First-principles data

Compound  Symmetry  Method  Result  observed
trigonal AuPdPt  P3m1  r2SCAN  Vzz(Pd) -1.50 ×10²¹ V/m²; EFG asymmetry parameter η at the Pd site 0.00; Pd NQCC (absolute value) 23.9 MHz; highest-frequency Pd NQR line 7.18 MHz  -
tetragonal AuFe2V2  P4/mbm  r2SCAN  absorptive part ε2 of the interband dielectric function averaged from 800 to 2500 nm 52  -
orthorhombic AlHfMo  Imma  r2SCAN  Mo NQCC (absolute value) 1.84 MHz; highest-frequency Mo NQR line 0.550 MHz; Vzz(Al) 3.22 ×10²¹ V/m²; EFG asymmetry parameter η at the Al site 0.95; Al NQCC (absolute value) 11.4 MHz; highest-frequency Al NQR line 3.05 MHz  -
hexagonal Sr2NBr (strontium nitride bromide)  P63/mmc  r2SCAN+rVV10  effective mass of conduction electrons within the a–b plane 0.59 m0; electron effective mass along the c axis 0.93 m0  -
trigonal AgBr6MoNa  P-31c  r2SCAN+U+rVV10  VBM offset between the two spin channels 0.13 eV; energy separation between the spin-up and spin-down conduction band minima 1.85 eV  -
monoclinic Ag5Al  P2/m  r2SCAN  unscreened Drude plasma energy 7.51 eV; lowest of the three principal unscreened plasma energies 7.12 eV; localized surface plasmon resonance quality factor −ε1/ε2 at 633 nm 2.3; solar absorptance αs (opaque) 19 %; visible transmittance T_vis at a film thickness of 10 nm 38 %; spectral width of the indefinite-permittivity range 0.00 eV  -
orthorhombic Br5PbRbTl2  Immm  r2SCAN+rVV10  Vzz(Rb) 1.05 ×10²¹ V/m²; EFG asymmetry parameter η at the Rb site 0.92; Rb NQCC (absolute value) 3.38 MHz; highest-frequency Rb NQR line 1.91 MHz; Vzz(Tl) -11.1 ×10²¹ V/m²; EFG asymmetry parameter η at the Tl site 0.83  -
BeO  Pm-3n  r2SCAN  Vzz(Be) -0.26 ×10²¹ V/m²; EFG asymmetry parameter η at the Be site 0.00; Be NQCC (absolute value) 0.339 MHz; highest-frequency Be NQR line 0.169 MHz; Vzz(O) -1.98 ×10²¹ V/m²; EFG asymmetry parameter η at the O site 0.00  BeO (P63mc): quadrupole coupling 0.0394 MHz (for Be, for ⁹Be, by nuclear magnetic resonance, on a single crystal)